DFT results

B4N3P in #38 by DFT (r2SCAN) -> shear modulus (Hill average) 262.2 GPa, Young's modulus (Hill average) 602.6 GPa, Poisson's ratio (Hill average) 0.149, Vickers hardness (empirical estimate) 39.59 GPa, longitudinal speed of sound in a polycrystal 13.92 km/s
4H-GaSe by rVV10 -> shear modulus (Hill average) 17.40 GPa, Young's modulus (Hill average) 44.01 GPa, elastic constant C11 85.83 GPa, elastic constant C12 23.68 GPa, elastic constant C13 11.97 GPa
Cd4SnO5 (cadmium tin oxide) in #139 by MACE-MPA-0 (machine-learned potential) -> shear modulus (Hill average) 33.26 GPa, Young's modulus (Hill average) 90.43 GPa, elastic constant C11 158.5 GPa, elastic constant C12 95.31 GPa, elastic constant C13 81.14 GPa, elastic constant C33 139.2 GPa
Mg4La4Zn3CdIn4 in P-43m by DFT (PBEsol) (remark: doubtful: differences from other cells or methods may come from unequal k-meshes, smearings or other settings) -> shear modulus (Hill average) 19.48 GPa, Young's modulus (Hill average) 52.16 GPa, elastic constant C11 72.28 GPa, elastic constant C12 44.58 GPa, elastic constant C44 24.49 GPa
WRh2 in I4/mmm by MACE-MPA-0 (machine-learned potential) -> shear modulus (Hill average) 141.3 GPa, Young's modulus (Hill average) 359.2 GPa, elastic constant C11 493.3 GPa, elastic constant C12 124.4 GPa, elastic constant C13 171.8 GPa, elastic constant C33 427.7 GPa
intermetallic LiPt3 in #221, on the lattice of ErPt3 by PET-OMat-S (machine-learned potential) -> shear modulus (Hill average) 28.03 GPa, Young's modulus (Hill average) 72.74 GPa, elastic constant C11 88.34 GPa, elastic constant C12 45.54 GPa, elastic constant C44 33.59 GPa, Poisson's ratio (Hill average) 0.297
Na2Sn2O5 in C2/m by MACE-MPA-0 (machine-learned potential) -> shear modulus (Hill average) 23.45 GPa, Young's modulus (Hill average) 61.60 GPa, Poisson's ratio (Hill average) 0.313, longitudinal speed of sound in a polycrystal 4.658 km/s, transverse speed of sound in a polycrystal 2.429 km/s, elastic Debye temperature 315.5 K
NaNbS2 (sodium niobium sulfide) in #187 by DFT (r2SCAN) -> shear modulus (Hill average) 47.99 GPa, Young's modulus (Hill average) 120.6 GPa, elastic constant C11 173.5 GPa, elastic constant C12 52.77 GPa, elastic constant C13 34.17 GPa
Y2Mn3RuSi4 (yttrium manganese ruthenium silicide) in #115 by PET-OMat-S (machine-learned potential) -> shear modulus (Hill average) 74.26 GPa, Young's modulus (Hill average) 187.4 GPa, elastic constant C11 205.5 GPa, elastic constant C12 96.36 GPa, elastic constant C13 90.65 GPa, elastic constant C33 212.6 GPa
In4PAsSb2 in #121 by PET-OMat-S (machine-learned potential) -> shear modulus (Hill average) 22.29 GPa, Young's modulus (Hill average) 57.16 GPa, highest zone-centre vibration of the computed cell 265.0 cm⁻¹, energy relative to the P-4m2 order -4.143 meV/atom, Poisson's ratio (Hill average) 0.282, Vickers hardness (empirical estimate) 3.366 GPa
Sc8SnPb3N2 (scandium tin lead nitride) in #38 by PET-OMat-S (machine-learned potential) -> shear modulus (Hill average) 44.95 GPa, Young's modulus (Hill average) 112.8 GPa, Poisson's ratio (Hill average) 0.254, longitudinal speed of sound in a polycrystal 4.644 km/s, transverse speed of sound in a polycrystal 2.665 km/s, elastic Debye temperature 318.8 K
intermetallic NiPt6In in #123 by PET-OMat-S (machine-learned potential) -> shear modulus (Hill average) 53.56 GPa, Young's modulus (Hill average) 147.7 GPa, elastic constant C11 249.9 GPa, elastic constant C12 182.0 GPa, elastic constant C13 178.1 GPa, elastic constant C33 250.0 GPa
wurtzite InAs by DFT (r2SCAN) -> shear modulus (Hill average) 28.40 GPa, Young's modulus (Hill average) 73.22 GPa, elastic constant C11 99.84 GPa, elastic constant C12 42.59 GPa, elastic constant C13 30.08 GPa, elastic constant C33 115.1 GPa; vs measured: InAs (F-43m): shear modulus 29.5 GPa (isotropic average of measured elastic constants), Young's modulus 76 GPa (polycrystal)
FeVO4 in Cmmm by PET-OMat-S (machine-learned potential) -> shear modulus (Hill average) 88.19 GPa, Young's modulus (Hill average) 226.0 GPa, Poisson's ratio (Hill average) 0.281, longitudinal speed of sound in a polycrystal 8.021 km/s, transverse speed of sound in a polycrystal 4.425 km/s, elastic Debye temperature 670.5 K
intermetallic WPt4 in #87 by EAM (force field) -> shear modulus (Hill average) 37.45 GPa, Young's modulus (Hill average) 106.4 GPa, elastic constant C11 265.3 GPa, elastic constant C12 198.9 GPa, elastic constant C13 206.8 GPa, elastic constant C33 245.5 GPa
TiRh in Pmma by PET-OMAD-S (machine-learned potential) -> shear modulus (Hill average) 34.25 GPa, Young's modulus (Hill average) 96.85 GPa, Poisson's ratio (Hill average) 0.414, longitudinal speed of sound in a polycrystal 5.178 km/s, transverse speed of sound in a polycrystal 1.986 km/s, elastic Debye temperature 275.5 K; vs measured: TiRh (phase not stated): Debye temperature 383 K (calorimetric)
intermetallic Fe3Ni in #166 by EAM (force field) -> shear modulus (Hill average) 64.42 GPa, Young's modulus (Hill average) 170.6 GPa, elastic constant C11 282.3 GPa, elastic constant C12 115.7 GPa, elastic constant C13 86.65 GPa, elastic constant C33 312.2 GPa
intermetallic Ru2CuAl4 in #166 by SevenNet-0 (machine-learned potential) -> shear modulus (Hill average) 41.33 GPa, Young's modulus (Hill average) 113.7 GPa, elastic constant C11 231.5 GPa, elastic constant C12 139.7 GPa, elastic constant C13 105.7 GPa, elastic constant C33 208.3 GPa
Co3Pt2Ni3 in R-3m by EAM (force field) -> shear modulus (Hill average) 51.85 GPa, Young's modulus (Hill average) 144.0 GPa, elastic constant C11 339.6 GPa, elastic constant C12 172.1 GPa, elastic constant C13 136.4 GPa, elastic constant C33 377.3 GPa
Mg2Cd3Te5 (magnesium cadmium telluride) in #119 by DFT (PBEsol) -> shear modulus (Hill average) 12.98 GPa, Young's modulus (Hill average) 35.05 GPa, elastic constant C11 60.65 GPa, elastic constant C12 23.61 GPa, elastic constant C13 33.63 GPa
Ba4Hf3TiO12 (barium hafnium titanium oxide) in #38 by SevenNet-l3i5 (machine-learned potential) -> shear modulus (Hill average) 90.99 GPa, Young's modulus (Hill average) 225.8 GPa, Poisson's ratio (Hill average) 0.241, longitudinal speed of sound in a polycrystal 5.942 km/s, transverse speed of sound in a polycrystal 3.472 km/s, elastic Debye temperature 469.4 K
Mn2ReAl5 in Amm2 by SevenNet-l3i5 (machine-learned potential) -> shear modulus (Hill average) 43.43 GPa, Young's modulus (Hill average) 117.7 GPa, Poisson's ratio (Hill average) 0.355, longitudinal speed of sound in a polycrystal 5.535 km/s, transverse speed of sound in a polycrystal 2.625 km/s, elastic Debye temperature 363.1 K
Mg2LaNbO6 (magnesium lanthanum niobium oxide) in #12 by MACE-MPA-0 (machine-learned potential) -> shear modulus (Hill average) 41.35 GPa, Young's modulus (Hill average) 111.2 GPa, Poisson's ratio (Hill average) 0.344, longitudinal speed of sound in a polycrystal 6.222 km/s, transverse speed of sound in a polycrystal 3.032 km/s, elastic Debye temperature 421.8 K
intermetallic HfNi7 in #187 by PET-OMat-S (machine-learned potential) -> shear modulus (Hill average) 66.64 GPa, Young's modulus (Hill average) 178.7 GPa, elastic constant C11 277.9 GPa, elastic constant C12 149.9 GPa, elastic constant C13 125.4 GPa, elastic constant C33 324.3 GPa